First-principles data

Formula  Symmetry  Case  Functional  Remark  Result  measured
Ga4TeSeS2  -  neutral Ga-on-Te antisite in a sheet, 32-atom cell  PBEsol  -  theoretical largest energy gap near the Fermi level 0.702 eV; theoretical energy separation between the highest filled and lowest empty states 0.000 eV  -
CdZnSeTe  Pmm2  Bi substituting for Se, 12.5% Bi  PBE  -  theoretical largest energy gap near the Fermi level 0.403 eV; theoretical energy separation between the highest filled and lowest empty states 0.000 eV  -
GeSiN2O  P21, #4  -  HSEsol  -  theoretical largest energy gap near the Fermi level 5.372 eV; theoretical energy separation between the highest filled and lowest empty states 5.372 eV  -
AgNa5F6  P2/m, #10  -  WC  -  theoretical largest energy gap near the Fermi level 2.368 eV; theoretical energy separation between the highest filled and lowest empty states 2.368 eV  -
wurtzite ZnS  -  -  r2SCAN  -  theoretical largest energy gap near the Fermi level 2.793 eV; theoretical energy separation between the highest filled and lowest empty states 2.793 eV  band gap 3.91 eV (2H, 2 K, gap at Gamma)
ordered Cd0.25Zn0.75O  P3m1, #156  neutral V_Cd defect, 32-site supercell  HSEsol  -  theoretical largest energy gap near the Fermi level 0.841 eV; theoretical energy separation between the highest filled and lowest empty states 0.393 eV; net magnetic moment of the simulation cell (spin only) 2 μB; maximum site-projected spin moment 0.555 μB  Cd0.25Zn0.75O (alloy, P63mc): band gap 2.46 eV (film, near-band-edge luminescence)
Na3SbO4  P-43n  -  r2SCAN  -  theoretical largest energy gap near the Fermi level 2.986 eV; theoretical energy separation between the highest filled and lowest empty states 2.986 eV  -
ordered Ga0.75Al0.25N  Pm, #6  Si_N defect (site 3 of 4), 1-in-16 replacement  LDA  doubtful: the moment doesn't fit the electron count, so bands are partly filled on this k-mesh  theoretical largest energy gap near the Fermi level 0.926 eV; theoretical energy separation between the highest filled and lowest empty states 0.000 eV  Ga0.75Al0.25N (alloy): optical gap 4.2 eV (film, nanostructure, 10 K, approximate absorption edge, waveguide layer in GaN quantum dot heterostructure, photoluminescence excitation)
BaSi6N8  Imm2, #44  C_N defect (site 3 of 3), 1-in-16 replacement  PBE+D3  -  theoretical largest energy gap near the Fermi level 1.854 eV; theoretical energy separation between the highest filled and lowest empty states 0.750 eV  -
SnGeP4O14  P1, #1  -  PBE  -  theoretical largest energy gap near the Fermi level 3.908 eV; theoretical energy separation between the highest filled and lowest empty states 3.908 eV  -
BiSbTe3  -  Si_Sb defect in a sheet, doped with 14.3% silicon, biaxially strained in-plane by +0.8%  HSE06  doubtful  theoretical largest energy gap near the Fermi level 0.445 eV; net magnetic moment of the simulation cell (spin only) 1 μB  -
ordered Al0.5Ga0.5As  Cm, #8  -  LDA  -  theoretical largest energy gap near the Fermi level 0.944 eV; theoretical energy separation between the highest filled and lowest empty states 0.944 eV  -